Compound, Symmetry, Case, Functional, Remark, Result, expt.
monoclinic Cu2WO4(010) slab, P2/c, on: cation, DFT-r2SCAN, -, adsorption energy of CO on a metal or metalloid ion -1.56 eV; adsorption energy of H2O on a metal or metalloid ion -1.18 eV; adsorption energy of CO on a metal or metalloid ion less that of H2O -0.38 eV, -
monoclinic Sm2HfN3, C2/c, -, DFT-r2SCAN, -, formation energy -1.80 eV per atom, -
orthorhombic BaNb2MoO6, Cmcm, -, DFT-r2SCAN, -, volume 14.6 Å³ per atom, -
RhAsSe, P213, -, r2SCAN+rVV10, -, bulk modulus 149 GPa, -
orthorhombic Tl2CuVSe4, Pmn21, -, r2SCAN+rVV10, -, density 6.65 g/cm³; cohesive energy 3.65 eV/atom, -
trigonal dipotassium tetratungstate (K2W4O13), P-3, -, r2SCAN+rVV10, -, formation energy -2.39 eV per atom, -
orthorhombic MgIr2PtGaGe, Pnma, -, DFT-r2SCAN, -, density 13.40 g/cm³; cohesive energy 5.16 eV/atom; states at Fermi level 0.266 per eV per atom, -
monoclinic Ba2LaYPd4, Pm, -, DFT-r2SCAN, -, elongation of the equilibrium shape 1.24; flatness of the equilibrium shape 1.15; share of the equilibrium shape on its main form of face 29 %; mean surface energy of the equilibrium shape 0.63 J/m²; formation energy of a 5 nm particle -0.580 eV per atom; sphericity of the equilibrium shape 0.89, -
orthorhombic SrY4O6, Cmcm, -, DFT-r2SCAN, -, shear modulus 67 GPa; Young's modulus 172 GPa, -
rhombohedral Zr6ON, R32, -, DFT-r2SCAN, -, shear modulus 66 GPa; Young's modulus 171 GPa, -
CaBiMgTaO6, P21, -, DD-r2SCANH with spin-orbit coupling, -, excess of the least direct gap over the band gap by DD-r2SCANH 0.04 eV, -
Sr4GeO3, Cmcm, -, DFT-r2SCAN, -, density 4.84 g/cm³; energy above competing phases 68 meV/atom; cohesive energy 4.79 eV/atom; states at Fermi level 0.08 per eV per atom, -
HfNb3Se2, Cm, -, DFT-r2SCAN, -, shear modulus 51 GPa; Young's modulus 129 GPa, -
orthorhombic MnCo4Ga3, Pmmm, -, DFT-r2SCAN, -, "spin polarisation of the current, negative for the minority spin 25 %; lowest plasma frequency of any direction 2.32 eV; highest plasma frequency of any direction 3.94 eV; resistivity times mean free path 18.1 10⁻¹⁶ Ω m²; resistivity times mean free path, along the best axis 13.3 10⁻¹⁶ Ω m²; resistivity times mean free path, along the worst axis 42.4 10⁻¹⁶ Ω m²", -
cubic Cs9PTe3, Pm-3m, -, G0W0 with spin-orbit coupling, -, calculated band gap 1.56 eV, -
monoclinic Ag5IF4, C2/m, -, DFT-r2SCAN, -, formation energy -0.99 eV per atom, -
monoclinic Mg11CdZn12O24, Pm, -, "r2SCAN+rVV10, averaged at 300 K", -, mean hole mass 3.61 mₑ, -
Hf2W3Al, P63/mmc, (10-10) surface, DFT-r2SCAN, -, work function 4.12 eV, -
orthorhombic Ca7Ag24AuF48(001) slab, Cmm2, -, DFT-r2SCAN, -, surface energy 0.48 J/m², -
tetragonal Tb15PdP14(130) slab, I4/m, -, DFT-r2SCAN, -, surface energy 0.83 J/m², -
cubic MnRh2Zn, Fm-3m, -, DFT-r2SCAN, -, formation energy -0.46 eV per atom, -
alpha-quartz-type GaAsO4, P3121, -, DFT-r2SCAN, -, volume 13.8 Å³ per atom, "volume 13.63 Å³/atom (293 K, diffraction)"
CuSO4, P-1, -, r2SCAN+U+rVV10, -, shear modulus 23 GPa; Young's modulus 58 GPa, -
triclinic Y18MnMo5O36, P-1, -, r2SCAN+U, the magnetic order is undecided, largest atomic moment 3.40 μB; magnetisation 0.10 T; lead of parallel spins over the best other order 0.0 meV per magnetic atom, -